Simulation summary

[DFT-PBEsol] orthorhombic intermetallic CaYb [Pmmn, No. 59], -1.5% uniaxial deformation along [100] (remark: 4f levels left out): calculated energy gap = 0.00 eV
[DFT (LDA)] orthorhombic strontium hafnium titanium oxide Sr2HfTiO6 [Amm2, No. 38], (001) biaxial strain, ε_∥ = +3%, ε_⊥ = 0: effective mass of electrons = 1.92 mₑ
[HSE06@PBE] trigonal indium gallium aluminum nitride In2GaAl5N8 [P3m1, No. 156], (0001) biaxial strain, ε_∥ = +1.6%, ε_⊥ = 0: calculated energy gap = 2.02 eV
[DFT-PBE] A-type yttria [P-3m1, No. 164], under an applied pressure of 10 GPa: static dielectric constant κ = 16.8; vs measured: Y2O3 (cubic, Ia-3) at ambient pressure: static permittivity = 15
[DFT-PBE] anti-NiAs-type niobium nitride: lowest ω_opt(Γ) (< 0 if imaginary) = 167.0 cm⁻¹
[PBE+SOC] hexagonal niobium aluminum carbide Nb3AlC2 [P63/mmc, No. 194], -1.5% uniaxial deformation along [0001]: N(E) within ~0.4 eV of E_F = 0.305 states/eV per atom
[DFT-HSE06] Sb4S3Se3, 2D sheet, both in-plane lattice constants changed by +2%: calculated energy gap = 1.47 eV
[PET-OMat-S (machine-learned potential)] Ta2WC3 [Cmcm]: Voigt–Reuss–Hill shear modulus = 182.6 GPa, Young's modulus E in the Hill approximation = 461.0 GPa
[DFT-PBEsol] trigonal cadmium copper oxide CdCu2O3 [P3m1, No. 156]: mean atomic volume = 12.6 A^3/atom
[DFT-PBE] monoclinic Al3BN4 [Pm, No. 6], under an applied pressure of 8 GPa: longest Al bond length in the first coordination shell = 1.937 Å, relative volume change = -3.429 %
[DFT-PBEsol] monoclinic Rb2GeSe3 [C2/m, No. 12], (001)-plane biaxial strain: +3%: mean atomic volume = 35.3 A^3/atom; vs measured: unstrained Rb2GeSe3 (C2/m): volume = 33.99 Å³/atom (diffraction)
[DFT-HSE06] beta-Si3N4 [P63/m], started as P63/m: calculated energy gap = 5.71 eV; vs measured: Si3N4 (amorphous): band gap = 5.0 eV (approximate value)
[rev-vdW-DF2] orthorhombic lead tin sulfide PbSnS2 [Pmn21, No. 31]: mean atomic volume = 25.5 A^3/atom
[DFT-PBEsol] orthorhombic indium gallium aluminum phosphide InGaAl3P5 [Imm2, No. 44], (010)-plane biaxial strain: -1.2%: longest In bond length in the first coordination shell = 2.500 Å, out-of-plane strain normal to (010) = 0.824 %
[DFT-PBEsol] cubic Hf4CN3 [Pm-3m, No. 221], (001)-plane biaxial strain: +0.5%: mean atomic volume = 11.8 A^3/atom
[PBEsol+U] cubic PTO [Pm-3m, No. 221]: mean atomic volume = 12.3 A^3/atom; vs measured: PbTiO3 (P4mm): volume = 12.66 Å³/atom (90 K, diffraction)
[PBE+D3(BJ)] rhombohedral ScSbSe2Te [R3m, No. 160]: effective mass of electrons = 1.37 mₑ
[PET-OMat-S (machine-learned potential)] hexagonal diamond silicon [P63/mmc, No. 194], +1% uniaxial deformation along [1-100], cell otherwise fixed (remark: without LO-TO splitting): maximum zone-center phonon frequency (no LO-TO splitting) = 502 cm⁻¹; vs measured: unstrained Si (4-layer polytype, P63/mmc): highest zone-centre phonon = 516 cm⁻¹ (powder, Raman at room temperature)
[DFT-PBEsol] Cs2Sr2Cl3Br3 [P-4m2]: formation energy = -2.22 eV per atom
[DFT-r2SCAN] pyrolusite (manganese dioxide) (remark: not the ground state): highest spin moment of any atom = 2.807 μ_B; vs measured: ordered moment = 2.34 μB (for Mn)
[DFT-PBE] MoTaS2Te2, 2D sheet: N(E) within ~0.2 eV of E_F = 0.605 states/eV per atom
[WC] orthorhombic Hf2ZrGeO8 [Cmmm, No. 65] (remark: doubtful: it includes the strain energy of another functional's geometry): formation energy = -3.09 eV per atom
[PBE+D3(BJ)] hexagonal tungsten molybdenum sulfide WMoS4 [P-6m2, No. 187], (0001)-plane biaxial strain: +1.5%: hole effective mass (harmonic mean over directions) = 0.619 mₑ, energy relative to the unstrained structure = 6.927 meV/atom, mean in-plane normal stress in the tension-positive convention = 4.153 GPa
[DFT-PBE] orthorhombic iron hafnium silicide Fe2HfSi2 [Pbcm, No. 57], (100)-plane biaxial strain: -3%: cell parameter a = 7.580 Å, b = 6.821 Å, cell length c = 4.866 Å, volumetric mass density = 9.144 g cm⁻³, average nearest-neighbour interatomic distance = 2.369 Å, minimum distance from Hf to its nearest neighbors = 2.680 Å; vs measured: Fe2HfSi2 (orthorhombic Fe2HfSi2 type, Pbcm): a = 7.445, b = 7.054, c = 5.057 Å (powder X-ray diffraction, on the paper's own axes)